According to PBEsol, ordered CdS₀.₅Se₀.₅ [P3m1] has a V/N of 26 A^3/atom.

According to PBEsol, Ruddlesden-Popper Sr2SnO4 [I4/mmm] (+1.2% biaxial strain in the (100) plane) has a V/N of 15 A^3/atom.

Experiment gives Cu2GeSe3 (Cc) a volume of 21.48 Å³/atom (293 K, diffraction). According to r2SCAN, orthorhombic Cu₂GeSe₃ has a V/N of 22 A^3/atom.

In experiments on unstrained HfO2 (P21/c), the volume is 11.53 Å³/atom (diffraction). According to CHGNet 0.3.0+D3(BJ) (machine-learned potential), tetragonal HfO₂ (-2% biaxial strain in the (110) plane) has a V/N of 11 A^3/atom.